First-principles data

Compound & Space group & Case & Method & Remark & Result & measured \\
\hline
Sn3ZrSe8 & No. 164 & - & rVV10 & - & formation energy -0.5 eV per atom & - \\
BaZnGe & No. 194 & under biaxial strain of +2.4% in the (0001) plane & rMGGAC & - & density of states within about 0.2 eV of the Fermi level 0.104 states/eV per atom & - \\
PtZrSe3Te & No. 156 & - & LDA & - & formation energy -0.8 eV per atom & - \\
ordered RbLaS0.5Se1.5 & No. 156 & - & GGA-PBEsol & - & formation energy -1.8 eV per atom & - \\
Ba2SrSO6 & No. 225 & P = 1.5 GPa & HSE06+BSE & - & binding energy of the lowest direct exciton 0.677 eV; refractive index at 589 nm with excitons 2.044 & - \\
TiAl & Pm-3m & on the lattice of FeAl & GGA-PBEsol & - & density of states within about 0.2 eV of the Fermi level 0.747 states/eV per atom; mean Fermi velocity 3.617 10⁵ m/s & - \\
ordered YFe2Sn0.5Si1.5 & No. 38 & - & HSE & - & formation energy -0.5 eV per atom & - \\
Ti4GaGe & No. 123 & cell parameters taken from V4GaGe & GGA-PBEsol & - & resistivity from phonons at 300 K (in the basal plane) 43.20 μΩ cm; resistivity from phonons at 300 K (along c) 32.21 μΩ cm; electron-phonon coupling constant λ 0.344; electrons' mean free path at 300 K 4.265 nm & - \\
CdZn2S3 & No. 186 & - & r²SCAN & - & lowest optical phonon at the zone centre (negative if imaginary) 30.51 cm⁻¹; mean lattice thermal conductivity at 300 K 10.26 W/(m K); lattice thermal conductivity across the c axis at 300 K 11.11 W/(m K); mean lattice thermal conductivity at 300 K with a single isotope of each element 10.80 W/(m K) & - \\
Sn2ZrSe6 & No. 148 & - & r2SCAN+D3(BJ) & without LO-TO splitting & highest zone-center phonon frequency 249 cm⁻¹ & - \\
Co2Fe3 & No. 12 & under biaxial strain of +1.2% in the (001) plane & PBEsol+DMFT & - & largest lasting moment of a d shell in the paramagnet 2.155 μB; largest instantaneous moment of a d shell 2.550 μB & - \\
Ti2Cd & No. 12 & - & MS-B86bl & - & volume 18 Å³ per atom & Ti2Cd (I4/mmm): volume = 18.36 Å³/atom (diffraction) \\
ordered Mg0.75Zn0.25O & No. 47 & under biaxial strain of +1.2% in the (001) plane & TASK & - & theoretical smallest direct gap 5.425 eV & - \\
SnPb3Te4 & No. 221 & - & PBE0 & doubtful: it includes the strain energy of another functional's geometry & energy of mixing from PbTe and SnTe in the Fm-3m structure -5.765 meV/atom & - \\
Ti2RhPt & No. 123 & - & GGA-PBEsol & - & density of states within about 0.4 eV of the Fermi level 1.056 states/eV per atom; highest zone-centre vibration of the computed cell 288.0 cm⁻¹ & - \\
AlNiP & No. 139 & - & HSE & doubtful: it includes the strain energy of another functional's geometry & formation energy -0.5 eV per atom & - \\
HfPdGa2 & No. 123 & - & N12 & without LO-TO splitting & highest zone-center phonon frequency 211 cm⁻¹ & - \\
ZrTe & No. 187 & +1.5% axial strain in the [11-20] direction & OFR2 & - & density of states within about 0.2 eV of the Fermi level 0.154 states/eV per atom; mean Fermi velocity 2.660 10⁵ m/s; energy relative to the unstrained cell 1.429 meV/atom; uniaxial stress, positive in tension 1.335 GPa & - \\
Ti2TaMo3 & P2/m & - & SevenNet-0 (machine-learned potential) & - & bulk modulus 190 GPa & - \\
Zr4CN2 & I-4m2 & - & r2SCAN+D3(BJ)-ATM+SOC & - & formation energy -1.5 eV per atom & - \\
NaLiZnPbSe4 & Pc & - & GGA-PBEsol & - & hole mass (harmonic mean over directions) 0.415 m_e; shear modulus (Hill average) 8.98 GPa; Young's modulus (Hill average) 24.47 GPa; Poisson's ratio (Hill average) 0.363; longitudinal speed of sound in a polycrystal 2.984 km/s & - \\
SrCaPBr & R3m & - & mBEEF & - & volume 30 Å³ per atom & - \\
ZnTiN2 & No. 122 & applied [001]–[100] shear of +1.12% & GGA-PBEsol & - & lowest optical phonon at the zone centre (negative if imaginary) 151.8 cm⁻¹; mean electronic relative permittivity 8.204; long-wavelength refractive index (mean over directions) 2.864 & - \\
ScZr2MgN & P4/mmm & on the lattice of ScZr2ZnN & SG4 & - & theoretical band gap 0.0 eV & - \\
V2CuRuNi2Ga2 & No. 21 & - & GGA-PBEsol & - & lowest optical phonon at the zone centre (negative if imaginary) 72.34 cm⁻¹ & - \\
ZnAl2SnAs4 & No. 121 & - & GGA-PBEsol & without LO-TO splitting & highest zone-center phonon frequency 355 cm⁻¹ & - \\
Ba4FeCuO6 & C2/m & - & GGA-PBEsol & doubtful & hole mass (harmonic mean over directions) 1.545 m_e & - \\
BaPbWO6 & No. 149 & - & r²SCAN & - & static dielectric constant 26 & - \\
CaNb2O6 & C2/m & +1% biaxial strain in the (001) plane & HSE & - & volume 14 Å³ per atom & unstrained CaNb2O6 (Pbcn): volume = 12.41 Å³/atom (diffraction) \\
Hf4InGeN2 & No. 187 & - & BEEF-vdW & - & density of states within about 0.2 eV of the Fermi level 0.388 states/eV per atom & - \\
ordered Cs0.5K0.5CdAs & No. 12 & - & r²SCAN & - & volume 32 Å³ per atom & - \\
ordered Ge0.25Si0.75 & No. 115 & under biaxial strain of +1.5% in the (001) plane & r²SCAN & - & energy relative to the unstrained cell 4.814 meV/atom; mean in-plane stress, positive in tension 2.514 GPa & - \\